Computed values

| Compound | Symmetry | Case | Method | Remark | Result | lab value |
|---|---|---|---|---|---|---|
| cubic PbTiO3 | Pm-3m, No. 221 | - | DFT (r2SCAN) | - | a-axis lattice constant 3.940 Å; D_calc 8.230 g/cm³; average nearest-neighbor distance 2.133 Å; shortest O–neighbor distance in the first coordination shell 1.970 Å; maximum distance from O to its first-shell neighbors 1.970 Å | a = 3.961 Å (cubic perovskite); PbTiO3 (tetragonal, P4mm): density = 7.95 g/cm³ (single crystal, 293 K) |
| RuFeCS | Pmn21 | - | hybrid DFT (HSE06) | - | largest atomic spin magnetic moment 2.600 μ_B | - |
| TaWS4 | - | 2D form, +0.75% uniaxial strain in its plane, at right angles to a shortest lattice vector | DFT (PBEsol) | without LO-TO splitting | highest phonon wavenumber at q = 0 (without LO–TO splitting) 396 1/cm | - |
| orthorhombic ZrTiO4 | Pmc2_1, No. 26 | - | DFT (PBE) | - | a-axis lattice constant 3.351 Å; b lattice parameter 5.317 Å; lattice parameter c 7.578 Å; D_calc 4.996 g/cm³; average nearest-neighbor distance 2.009 Å | ZrTiO4 (orthorhombic, Pbcn): density = 5.15 g/cm³ (theoretical density from unit cell) |
| NaBiSe2 | P4/mmm | on the lattice of NaBiS2 | DFT (PBEsol) | - | calculated band gap 0.00 eV | - |
| tetragonal ZrS2 | I4_1/amd, No. 141 | - | GFN1-xTB (tight binding) | doubtful: it relaxed to a cell whose proportions differ from the given one's by over 8% | cell volume per atom 24.0 Å³/atom | - |
| Mg2Bi | P6/mmm | - | DFT (PBEsol) | - | incompressibility 40 GPa | - |
| TiPI | P3m1 | - | hybrid DFT (HSE06) | - | calculated band gap 1.24 eV | - |
| spinel CoGa2O4 | - | +2% uniaxial strain along [110] | DFT (PBE) | - | D_calc 5.737 g/cm³; average nearest-neighbor distance 2.001 Å; shortest Co–neighbor distance in the first coordination shell 1.991 Å; maximum distance from Co to its first-shell neighbors 2.005 Å; mean lateral strain ε_lat -0.609 % | - |
| FePt2Ni2 | Imm2 | - | EAM (force field) | - | incompressibility 188 GPa | - |
| rhombohedral Ga4AlP5 | R3m, No. 160 | - | r2SCAN+rVV10 | - | calculated band gap 1.85 eV | - |
| orthorhombic Fe4Ni3 | Immm, No. 71 | - | SevenNet-l3i5 (machine-learned potential) | - | enthalpy of formation -0.07 eV per atom | - |
| orthorhombic CdZnS2 | Ima2, No. 46 | -3% biaxial strain in the (100) plane | Stillinger-Weber (force field) | - | ΔE vs. the undeformed cell 18.75 meV per atom; mean biaxial stress (tension positive) -4.779 GPa | - |
| orthorhombic Sr2SbNbO6 | Pmm2, No. 25 | - | DFT (PBE) | - | enthalpy of formation -2.40 eV per atom | - |
| monoclinic Ca2GeO4 | P2_1/c, No. 14 | - | rigid-ion Morse (force field) | - | lowest ω_opt(Γ) (< 0 if imaginary) 82.78 1/cm | - |
| monoclinic Bi4AsO4I | C2/m, No. 12 | -0.75% uniaxial strain along [001] | DFT (PBEsol) | - | ΔE vs. the undeformed cell 0.294 meV per atom; uniaxial stress (tension positive) -0.631 GPa | - |
| TiSiO4 | Cmmm | -0.8% biaxial strain in the (001) plane | GW (G0W0@LDA) | - | calculated band gap 2.80 eV | - |
| hexagonal ScAlN2 | P-6m2, No. 187 | +4.5% shear strain between [1-100] and [0001] | GW (G0W0@PBE) | - | calculated band gap 2.67 eV | - |
| O3-NaTiS2 | - | - | WC | - | magnetization M 0.12 μB/atom | - |
| trigonal Ge5Si7 | P3m1, No. 156 | +2% uniaxial strain along [1-100] | GFN1-xTB (tight binding) | - | cell volume per atom 23.1 Å³/atom | - |
| 2H-GaP | - | - | DFT (PBE) | - | cell volume per atom 20.9 Å³/atom | GaP (F-43m): volume = 20.24 Å³/atom (diffraction) |
| trigonal Al2B2N3As | P3m1, No. 156 | - | DFT-LDA | - | DOS near EF (about ±0.2 eV) 0.080 states/eV per atom | - |
| WMoS2Te2 | - | sheet, +4.8% biaxial strain in its plane | HSE06@PBE | - | electron affinity 4.18 eV | - |
| YFeCu | Imma | - | MACE-MPA-0 (machine-learned potential) | - | cell volume per atom 16.6 Å³/atom | - |
| GaAlPAs | P3m1 | -0.5% biaxial strain in the (0001) plane | GLLB-SC | - | electron effective mass m* 0.34 m_0 | - |
| orthorhombic PdGe | Pmma, No. 51 | - | PBEsol+SOC | doubtful | average electron speed at the Fermi level 6.299 10⁵ m/s | - |
| rhombohedral ScGa2AlO6 | R3, No. 146 | - | revTPSS | - | electron effective mass m* 0.35 m_0 | - |
| orthorhombic MoRuN2 | Pnnm, No. 58 | - | DFT (PBE) | - | a-axis lattice constant 4.923 Å; b lattice parameter 5.621 Å; lattice parameter c 2.866 Å; D_calc 9.424 g/cm³; average nearest-neighbor distance 2.154 Å | - |
| Bi2SbSe3 | P3m1 | +2% biaxial strain in the (0001) plane | PBE+D3(BJ) | - | cell volume per atom 28.8 Å³/atom | - |
| orthorhombic CaFeOS | Cmc2_1, No. 36 | - | MS2 | doubtful: it includes the strain energy of another functional's geometry | enthalpy of formation -1.76 eV per atom | - |
| rhombohedral HfTiC | R3m, No. 160 | +1.5% biaxial strain in the (10-10) plane | DFT (PBE) | - | DOS near EF (about ±0.2 eV) 0.633 states/eV per atom; average electron speed at the Fermi level 3.056 10⁵ m/s; ΔE vs. the undeformed cell 5.784 meV per atom; mean biaxial stress (tension positive) 3.984 GPa | - |
| LiNbO3-type LiTaO3 | - | - | DFT (PBE) | - | enthalpy of formation -2.71 eV per atom | formation enthalpy = -1416 kJ/mol (rhombohedral, powder, 298 K, oxide melt solution calorimetry with thermochemical cycle) |